Computed values

Within DFT-PBE, rutile-type SiO2 is found to have a calculated band gap of 5.28 eV. In the lab, SiO2 (P42/mnm) shows an optical gap of 8.75 eV (single crystal, 290 K, optical absorption threshold).
An ultrathin sheet of CuF2 was studied in HSEsol, where its calculated band gap equals 4.55 eV.